Within SevenNet-l3i5 (machine-learned potential), rhombohedral AuInSn (R-3m, No. 166) is found to have a shear modulus (VRH average) of 5.42 GPa, a VRH Young's modulus of 15.75 GPa, a stiffness matrix element C11 of 62.62 GPa, a stiffness matrix element C12 of 51.93 GPa, a stiffness matrix element C13 of 53.34 GPa and a stiffness matrix element C33 of 61.91 GPa. Within PBEsol+D3(BJ), monoclinic In₂Al₂AsP₂Sb (Pm, No. 6) is found to have a volume per atom of 24.7 Å3/atom. hexagonal WSeS (P-6m2, No. 187) was studied in vdW-DF, where its calculated largest energy gap near the Fermi level equals 0.673 eV and its calculated gap between the highest occupied and lowest unoccupied levels equals 0.673 eV. As measured, WSeS (P3m1) has an optical gap of 1.89 eV (film, 1 layer, 4 K, reflectance contrast and photoluminescence). the rhombohedral Hf₂Ti₂CN₃(11-20) surface (R-3m, No. 166) (thickness t = 6.3 Å) was studied in PBE, where its surface energy per unit area equals 2.83 J/m^2. Within r²SCAN, the monoclinic ordered Mg₀.₅Zn₀.₅O(010) surface (Cm, No. 8) (thickness t = 4.9 Å) is found to have a mean nearest-neighbour (NN) spacing of 1.900 angstrom, a film thickness (nucleus to nucleus) of 3.261 angstrom and a shortest nearest-neighbor distance of 1.859 angstrom. Within PBEsol, the (010) surface of Mn2CoNiP2 (P21/m) (3.4 Å film) is found to have a mean nearest-neighbour (NN) spacing of 2.258 angstrom, a film thickness (nucleus to nucleus) of 2.043 angstrom and a shortest nearest-neighbor distance of 2.199 angstrom. Within HSE03, a neutral Ti-on-Sr antisite (Ti_Sr) in tetragonal Sr₂TiSnO₆ (I4/m, No. 87) (calculated in a cell of 30 atoms) is found to have a calculated largest energy gap near the Fermi level of 1.964 eV and a calculated gap between the highest occupied and lowest unoccupied levels of 1.964 eV. Vanadium substituting for W in tetragonal WSi₂ (I4/mmm, No. 139) (doped at 1 in 9, biaxially strained by +2% in the (001) plane) was studied in PBEsol, where its DOS within ~0.4 eV of EF equals 0.185 states/eV per atom. the orthorhombic MgCd₂S₃(100) surface (Pmn2₁, No. 31) (thickness t = 6.1 Å) was studied in WC, where its calculated minimum direct band gap equals 2.374 eV. The (110) surface of YLuN2 (P4/mmm) (7.1 Å film) was studied in HSE06, where its ionisation energy equals 3.73 eV. Within PBE, CuPt-ordered Ga₀.₅Al₀.₅As is found to have a calculated largest energy gap near the Fermi level of 0.684 eV and a calculated gap between the highest occupied and lowest unoccupied levels of 0.684 eV. orthorhombic YScAl₂N₄ (Pmm2, No. 25) was studied in PET-OMat-S+D3(BJ) (machine-learned potential), where its formation energy from the elements equals -1.54 eV per atom.